First-principles data

| Crystal | Space group | System | Theory | Remark | Result | observed |
|---|---|---|---|---|---|---|
| tetragonal scheelite bismuth vanadium tetraoxide | - | +2% (001) biaxial strain, out-of-plane dimension fixed | HSE06 | - | theoretical minimum direct band gap 3.474 eV | - |
| Ta2RhCo | P4/mmm, no. 123 | - | PBEsol | - | minimum optical phonon frequency ω_min at the Γ point (imaginary modes negative) 102.7 cm^-1 | - |
| RhIn2 | Cmc21 | -3% uniaxial strain along [001] | MACE-MPA-0 (machine-learned potential) | without LO-TO splitting | highest optical phonon frequency at Γ 202 cm^-1 | - |
| HgAl2Se2 | R-3m, no. 166 | cell parameters taken from HgGa2Se2 | MN15 | - | theoretical energy band gap 3.54 eV | - |
| Fe4ZrSi3 | P4/mmm, no. 123 | - | HSE06 | without LO-TO splitting | highest optical phonon frequency at Γ 478 cm^-1 | - |
| ordered In0.25Ga0.25Al0.5N | Cm, no. 8 | - | PET-OMAD-S (machine-learned potential) | without LO-TO splitting | highest optical phonon frequency at Γ 702 cm^-1 | - |
| boron monosulfide | P-3m1, no. 164 | - | PBEsol+D3(BJ) | without LO-TO splitting | highest optical phonon frequency at Γ 1047 cm^-1 | BS (rhombohedral, gamma-GaS type, R-3m): highest zone-centre phonon 1047 cm⁻¹ (powder, 300 K, Raman spectroscopy) |
| Zr2Ge | P4/nmm, no. 129 | - | r²SCAN | - | out-of-plane (c-axis) ρλ product 21.39 10⁻¹⁶ Ω m² | - |
| chalcopyrite CuBSe2 | I-42d | +1% biaxial strain in the (001) plane | PBEsol | doubtful | one-third of the trace of the high-frequency dielectric tensor 9.927; n_avg (long-wavelength limit, mean over directions) 3.151 | - |
| SrMoF6 | I4/m, no. 87 | - | MACE-MPA-0 (machine-learned potential) | doubtful | compression modulus 49 GPa | - |
| TiVC2 | R3m, no. 160 | - | SevenNet-0 (machine-learned potential) | - | shear modulus (VRH average) 108.0 GPa; E_VRH 287.1 GPa; elastic tensor component C11 407.4 GPa; elastic tensor component C12 185.8 GPa; elastic tensor component C13 204.9 GPa; elastic tensor component C33 548.0 GPa | - |
| barium metagermanate | R-3, no. 148 | biaxially strained by +1% in the (11-20) plane | PBEsol | - | static dielectric constant κ 16.0 | - |
| Ta3In | P4/mmm | - | PBEsol | - | minimum optical phonon frequency ω_min at the Γ point (imaginary modes negative) 110.4 cm^-1; ab-plane electron-phonon resistivity at 300 K 22.25 micro-ohm cm; e-ph resistivity at 300 K (I ∥ c) 42.97 micro-ohm cm; λ 0.304; electronic MFP λe (T = 300 K) 6.554 nm | - |
| BeZn2CdTe4 | P-42m | - | PBEsol | - | cell volume per atom 27.8 Å³/atom | - |
| SrAu2GeSn | Imm2, no. 44 | - | PBEsol | - | Debye temperature from elastic constants 177.4 K | - |
| Fe6Al3VSi2 | Cmmm | - | AM05 | - | near-Fermi-level density of states (DOS, window half-width ≈ 0.4 eV) 0.758 states/eV per atom | - |
| ordered SnS1.5Te0.25Se0.25 | P3m1, no. 156 | - | rVV10 | doubtful | hole effective mass mh* harmonically averaged over directions 0.586 mₑ | - |
| Ti2AgAl3 | Cmmm, no. 65 | biaxially strained by +0.75% in the (010) plane | PET-OMat-S (machine-learned potential) | - | cell volume per atom 16.5 Å³/atom | - |
| W2MoS6 | Cm | +1.2% biaxial strain in the (001) plane | r2SCAN+D3(BJ) | - | total energy per atom referenced to zero strain 2.354 meV per atom; half-trace of the in-plane stress tensor (compression negative) 1.702 GPa | - |
| Ag3InGa2O6 | C2/m, no. 12 | - | r²SCAN | - | average electron effective mass 0.33 mₑ | - |
| ordered Ga0.8In0.2As | I-4m2, no. 119 | - | PET-OMAD-S (machine-learned potential) | - | elastic tensor component C44 43.57 GPa; polycrystalline Poisson's ratio ν (Hill average) 0.270; estimated Vickers hardness (empirical correlation) 4.995 GPa; aggregate compressional wave velocity VP 4.421 km s⁻¹; aggregate shear-wave velocity VS 2.483 km s⁻¹; Debye temperature from elastic constants 286.1 K | - |
| NaCl-type strontium monoxide | - | at a pressure of 12 GPa | GW (G0W0@LDA) | - | theoretical minimum direct band gap 5.295 eV | SrO (NaCl type, Fm-3m) at ambient pressure: smallest direct gap 5.79 eV (single crystal, 2 K, direct gap at X point) |
| Zr2Pt2GaSb | I-42d, no. 122 | at a pressure of 4 GPa | HSE06 | - | volumetric change -2.487 % | - |
| D022 VPd3 | - | biaxially strained by -1% in the (001) plane | MACE-MPA-0 (machine-learned potential) | - | minimum optical phonon frequency ω_min at the Γ point (imaginary modes negative) 119.4 cm^-1 | - |